Formula; Space group; lab value; Method; Result
Tl4SnS3; Cc; Tl4SnS3 (P4/ncc): volume 27.26 Å³/atom (diffraction); r²SCAN+rVV10; mean atomic volume 27.4 Å3/atom
Cu3VSe4; P-43m, cubic; -; r²SCAN; "crystallographic density Dx 5.32 g/cm^3; formation energy with respect to competing phases -126 meV atom⁻¹; crystal binding energy relative to isolated atoms 3.88 eV per atom"